First-principles data

r²SCAN predicts that cubic NaAg3ZrS4 (space group P-43m, #215) (remark: doubtful: two programs disagree under PBEsol) has a νH of 0.332, a transverse wave speed cT in a polycrystalline solid of 1.785 km/s and a Debye temperature from elastic constants of 202.9 K.
optB88-vdW predicts that cubic Hf3Pb (space group Pm-3m, #221) has a νH of 0.321, a longitudinal acoustic velocity (polycrystalline average) of 3.404 km/s, a transverse wave speed cT in a polycrystalline solid of 1.749 km/s and a Debye temperature from elastic constants of 206.3 K.
PBEsol gives MgCrAlO4 spinel (space group Imma, #74) a νH of 0.366, a longitudinal acoustic velocity (polycrystalline average) of 7.956 km/s, a transverse wave speed cT in a polycrystalline solid of 3.652 km/s and a Debye temperature from elastic constants of 572.0 K.
PBEsol predicts that tetragonal SnPbTi2O6 (space group I4mm, #107) has a νH of 0.267, a longitudinal acoustic velocity (polycrystalline average) of 4.363 km/s, a transverse wave speed cT in a polycrystalline solid of 2.459 km/s and a Debye temperature from elastic constants of 346.9 K.
r²SCAN gives Fe6Ni8AlGa (space group Cmmm) a νH of 0.309, a longitudinal acoustic velocity (polycrystalline average) of 5.984 km/s, a transverse wave speed cT in a polycrystalline solid of 3.146 km/s and a Debye temperature from elastic constants of 465.3 K.
r²SCAN predicts that orthorhombic Mn2VCo6Ge3 (space group Immm, #71) has a νH of 0.286, a longitudinal acoustic velocity (polycrystalline average) of 6.279 km/s, a transverse wave speed cT in a polycrystalline solid of 3.439 km/s and a Debye temperature from elastic constants of 503.7 K.
BEEF-vdW predicts that cubic PtSe (space group Fm-3m, #225) has a νH of 0.379, a longitudinal acoustic velocity (polycrystalline average) of 3.618 km/s, a transverse wave speed cT in a polycrystalline solid of 1.595 km/s and a Debye temperature from elastic constants of 201.0 K.
PBEsol gives cubic W3Ir (space group Pm-3n, #223) a νH of 0.312, a longitudinal acoustic velocity (polycrystalline average) of 5.145 km/s, a transverse wave speed cT in a polycrystalline solid of 2.689 km/s and a Debye temperature from elastic constants of 360.3 K.
When CoAl (Pm-3m) is measured, the Debye temperature is 630 K (calorimetric, adiabatic low-temperature calorimetry). PBEsol gives CsCl-type cobalt monoaluminide a νH of 0.236, a longitudinal acoustic velocity (polycrystalline average) of 7.538 km/s, a transverse wave speed cT in a polycrystalline solid of 4.433 km/s and a Debye temperature from elastic constants of 652.9 K.
PBEsol gives cubic Ba3SrAg (space group Pm-3m, #221) a νH of 0.268.
SevenNet-0 (machine-learned potential) predicts that cubic ZrAuNi4 (space group F-43m, #216) has a νH of 0.359, a longitudinal acoustic velocity (polycrystalline average) of 4.892 km/s, a transverse wave speed cT in a polycrystalline solid of 2.295 km/s and a Debye temperature from elastic constants of 324.0 K.
PBEsol+D3(BJ) predicts that cubic ordered Mg0.25Cd0.75Te (space group P-43m, #215) has a νH of 0.375, a longitudinal acoustic velocity (polycrystalline average) of 3.321 km/s, a transverse wave speed cT in a polycrystalline solid of 1.486 km/s and a Debye temperature from elastic constants of 155.1 K.
r²SCAN gives cubic V6IrAu (space group Pm-3, #200) a νH of 0.298, a longitudinal acoustic velocity (polycrystalline average) of 5.974 km/s, a transverse wave speed cT in a polycrystalline solid of 3.203 km/s and a Debye temperature from elastic constants of 444.2 K.
PBEsol predicts that rhombohedral Ga2CrAlO6 (space group R3, #146) has a νH of 0.289, a longitudinal acoustic velocity (polycrystalline average) of 8.248 km/s, a transverse wave speed cT in a polycrystalline solid of 4.490 km/s and a Debye temperature from elastic constants of 706.6 K.
PBEsol predicts that monoclinic Fe10CoPd (space group C2/m, #12) has a νH of 0.295, a longitudinal acoustic velocity (polycrystalline average) of 5.947 km/s, a transverse wave speed cT in a polycrystalline solid of 3.209 km/s and a Debye temperature from elastic constants of 472.6 K.
Measurements on InN (wurtzite, P63mc) find a Debye temperature of 660 K (calorimetric, calorimetry). PBEsol gives rock-salt indium(III) nitride a νH of 0.255, a longitudinal acoustic velocity (polycrystalline average) of 6.119 km/s, a transverse wave speed cT in a polycrystalline solid of 3.507 km/s and a Debye temperature from elastic constants of 498.9 K.
vdW-DF-cx gives cubic Sr3AlO (space group Pm-3m, #221) a νH of 0.249, a longitudinal acoustic velocity (polycrystalline average) of 4.530 km/s, a transverse wave speed cT in a polycrystalline solid of 2.618 km/s and a Debye temperature from elastic constants of 288.5 K.
PBEsol gives ScMg2Cu2 (space group P-1) a νH of 0.327, a longitudinal acoustic velocity (polycrystalline average) of 5.072 km/s, a transverse wave speed cT in a polycrystalline solid of 2.575 km/s and a Debye temperature from elastic constants of 327.4 K.
PBEsol gives cubic BaPdIn (space group P2_13, #198) a νH of 0.417, a longitudinal acoustic velocity (polycrystalline average) of 2.765 km/s, a transverse wave speed cT in a polycrystalline solid of 1.041 km/s and a Debye temperature from elastic constants of 112.7 K.
EAM (force field) predicts that cubic TiNi5 (space group F-43m, #216) has a νH of 0.302, a longitudinal acoustic velocity (polycrystalline average) of 5.268 km/s, a transverse wave speed cT in a polycrystalline solid of 2.805 km/s and a Debye temperature from elastic constants of 405.4 K.
PBEsol predicts that cubic V6RhNi (space group Pm-3, #200) has a νH of 0.297, a longitudinal acoustic velocity (polycrystalline average) of 6.951 km/s, a transverse wave speed cT in a polycrystalline solid of 3.736 km/s and a Debye temperature from elastic constants of 532.3 K.
PBEsol predicts that cubic ScZrRuIr (space group F-43m, #216) has a νH of 0.306, a longitudinal acoustic velocity (polycrystalline average) of 5.327 km/s, a transverse wave speed cT in a polycrystalline solid of 2.819 km/s and a Debye temperature from elastic constants of 367.8 K.
r²SCAN gives monoclinic PdNi3 (space group C2/m, #12) a νH of 0.304, a longitudinal acoustic velocity (polycrystalline average) of 5.573 km/s, a transverse wave speed cT in a polycrystalline solid of 2.959 km/s and a Debye temperature from elastic constants of 431.6 K.
PBEsol gives L12 Ni3Ge (space group Pm-3m) a νH of 0.303, a longitudinal acoustic velocity (polycrystalline average) of 6.080 km/s, a transverse wave speed cT in a polycrystalline solid of 3.231 km/s and a Debye temperature from elastic constants of 483.9 K.